Calculations on Nb2WMoS8 (Cm) (-4.5% uniaxial strain along [001]) with r2SCAN+rVV10 (remark: doubtful) yield a density of states within about 0.4 eV of the Fermi level of 0.425 states/eV per atom.
With AM05, we obtain for PtCo₂NiSi₈ (#160) a density of states within about 0.4 eV of the Fermi level of 0.229 states/eV per atom.
Calculations on Te₂SeO₉ (#164) (at 4 GPa) with PBE (remark: doubtful) yield a density of states within about 0.4 eV of the Fermi level of 0.328 states/eV per atom.
With r2SCAN, we obtain for La₂IrIn₈ (#123) (+2.4% (001) biaxial strain) a density of states within about 0.4 eV of the Fermi level of 0.407 states/eV per atom, an energy relative to the unstrained cell of 11.45 meV/atom and a mean in-plane stress, positive in tension of 2.798 GPa.
With PBE, we obtain for MgNi₂P (#62) (+1% uniaxial deformation along [001], cell otherwise fixed) a density of states within about 0.4 eV of the Fermi level of 0.388 states/eV per atom.
With PBE+D3(BJ), we obtain for As2YB3N6 (P3m1) (at 8 GPa) a density of states within about 0.4 eV of the Fermi level of 0.242 states/eV per atom.
Calculations on Ti2C (Fd-3m) with MS2 yield a density of states within about 0.4 eV of the Fermi level of 0.521 states/eV per atom.
With r2SCAN, we obtain for HfWV₂O₈ (#65) (spin polarization neglected) a density of states within about 0.4 eV of the Fermi level of 0.774 states/eV per atom.
Calculations on ordered Ge₀.₇₅Si₁.₂₅C (#156) with PBE yield a density of states within about 0.4 eV of the Fermi level of 0.221 states/eV per atom.
With PBEsol, we obtain for CdMn₂Te₃ (#156) (+2% uniaxial deformation along [0001], cell otherwise fixed) a density of states within about 0.4 eV of the Fermi level of 0.290 states/eV per atom and a largest spin moment on one atom of 4.195 μB.
Calculations on ordered VSe₀.₇₅Te₁.₂₅ (#156) with rev-vdW-DF2 yield a density of states within about 0.4 eV of the Fermi level of 0.586 states/eV per atom, a spin polarisation near the Fermi level of -16.47 % and a largest spin moment on one atom of 0.873 μB.
Calculations on Ti3ZrSi8 (Cm) with r2SCAN yield a density of states within about 0.4 eV of the Fermi level of 0.257 states/eV per atom.
With RPBE, we obtain for Nb₇Cu₆ (#166) a density of states within about 0.4 eV of the Fermi level of 0.892 states/eV per atom.
Calculations on TaMo₃S₅Te₃ (#6) (biaxially strained by -3.6% in the (001) plane, cell otherwise fixed) with optB88-vdW yield a density of states within about 0.4 eV of the Fermi level of 0.274 states/eV per atom.
Calculations on TlTi5S8 (C2/m) (+2.4% biaxial strain in the (001) plane, other dimensions held) with PBEsol yield a density of states within about 0.4 eV of the Fermi level of 0.624 states/eV per atom, an energy relative to the unstrained cell of 10.03 meV/atom and a mean in-plane stress, positive in tension of 3.738 GPa.
Calculations on InNaO (#123) with LDA yield a density of states within about 0.4 eV of the Fermi level of 0.226 states/eV per atom.
Calculations on InCuO (#15) (at 4 GPa) with PBE+D3(BJ) yield a density of states within about 0.4 eV of the Fermi level of 0.181 states/eV per atom.
Calculations on Zr₆AlSiC₄ (#187) with PBE yield a density of states within about 0.4 eV of the Fermi level of 0.296 states/eV per atom.
Calculations on CuMnSb (#119) (+2% (100) biaxial strain) with rev-vdW-DF2 (remark: doubtful: the average over energy may be far from the value at the Fermi level itself, and can even change the other way) yield a density of states within about 0.4 eV of the Fermi level of 0.423 states/eV per atom.
Calculations on V2SnSiO8 (Imm2) (on the lattice of SnSiGe2O8) with PBEsol (remark: doubtful) yield a density of states within about 0.4 eV of the Fermi level of 0.323 states/eV per atom and a spin polarisation near the Fermi level of 96.21 %.
Calculations on TiCoSi (#62) with WC yield a density of states within about 0.4 eV of the Fermi level of 0.795 states/eV per atom.
With PBE, we obtain for Mg₁₀GeBi (#5) (+1.6% (001) biaxial strain) a density of states within about 0.4 eV of the Fermi level of 0.440 states/eV per atom and a mean in-plane stress, positive in tension of 0.820 GPa.
With PBE, we obtain for Hf₈CN₃ (#21) (at 4 GPa) a density of states within about 0.4 eV of the Fermi level of 0.392 states/eV per atom.
Calculations on Mn2PdCdSb2 (Pm) with vdW-DF2 (remark: doubtful: the cells may differ in a second way, such as a distortion that only some of them made, so their differences needn't come from the stated change) yield a density of states within about 0.4 eV of the Fermi level of 0.556 states/eV per atom, a spin polarisation near the Fermi level of -6.43 % and a largest spin moment on one atom of 3.977 μB.
Calculations on Co3Ni5B4 (Amm2) (at 8 GPa) with SCAN yield a density of states within about 0.4 eV of the Fermi level of 0.639 states/eV per atom, a spin polarisation near the Fermi level of -39.92 % and a largest spin moment on one atom of 1.347 μB.
With rev-vdW-DF2, we obtain for Co₆ZrNiGe₅ (#187) (remark: doubtful) a density of states within about 0.4 eV of the Fermi level of 1.011 states/eV per atom and a spin polarisation near the Fermi level of -5.70 %.
With PBE, we obtain for manganese diboride (#191) a density of states within about 0.4 eV of the Fermi level of 0.254 states/eV per atom and a largest spin moment on one atom of 2.230 μB. Experiment gives it an ordered moment of 2.6 μB (for Mn, by neutron diffraction).
Calculations on TaSi₅C₃Ge₃ (#8) with PBEsol yield a density of states within about 0.4 eV of the Fermi level of 0.320 states/eV per atom.
Calculations on Mo₃ReS₈ (#187) with PBE+D3(BJ) yield a density of states within about 0.4 eV of the Fermi level of 0.254 states/eV per atom.
With PBEsol, we obtain for MnFe₂Ni₉ (#164) (+1.5% uniaxial deformation along [11̄00], cell otherwise fixed) a density of states within about 0.4 eV of the Fermi level of 0.847 states/eV per atom, a spin polarisation near the Fermi level of -36.14 %, a largest spin moment on one atom of 3.211 μB, an energy relative to the unstrained cell of 2.839 meV/atom and a uniaxial stress, positive in tension of 5.524 GPa.
Calculations on ordered W₀.₇₅Mo₀.₂₅Ge₀.₂₅Si₁.₇₅ (#8) (biaxially strained by +3.6% in the (001) plane, cell otherwise fixed) with r2SCAN yield a density of states within about 0.4 eV of the Fermi level of 0.133 states/eV per atom, an energy relative to the unstrained cell of 56.12 meV/atom and a mean in-plane stress, positive in tension of 16.84 GPa.
With PBEsol, we obtain for CaMnN2 (P63/mmc) (no spin) a density of states within about 0.4 eV of the Fermi level of 0.978 states/eV per atom.